Calculated properties

| crystal | space group | theory | V/N [Å^3/atom] | lab value |
|---|---|---|---|---|
| Cs3Nd2DyO6 | C2/m | r2SCAN meta-GGA | 19.7 | - |
| BaMoN3 | C2/m | r2SCAN meta-GGA | 16.8 | - |
| Na2Cr2O7·2H2O | P21 | r2SCAN meta-GGA | 12.0 | - |
| La4Pt2Ag5 | P2/m | r2SCAN meta-GGA | 25.1 | - |
| Bi2V3(PO4)6 | P1 | r2SCAN+U | 12.8 | - |
| NaCdP | Pnma | r2SCAN meta-GGA | 20.9 | - |
| PuPt4Ag | F-43m | r2SCAN meta-GGA | 18.0 | - |
| MgGa8Al2 | Cmmm | r2SCAN meta-GGA | 18.3 | - |
| VNi6Pd | P4/mmm | r2SCAN meta-GGA | 11.3 | - |
| Y3Rh4 | R-3 | r2SCAN meta-GGA | 18.9 | - |
| niobium(V) oxychloride (NbOCl3) | P42/mnm | r2SCAN+rVV10 | 22.5 | volume = 23.40 Å³/atom (diffraction) |
| YAu4Zn2Al | R-3m | r2SCAN meta-GGA | 18.1 | - |
| MnCo5Al6 | Cmmm | r2SCAN meta-GGA | 11.8 | - |
| Ca2LaZn9 | R-3m | r2SCAN meta-GGA | 18.7 | - |
| BaPt2In5 | Immm | r2SCAN meta-GGA | 24.5 | - |
| ZrZn12 | I4/mmm | r2SCAN meta-GGA | 14.6 | - |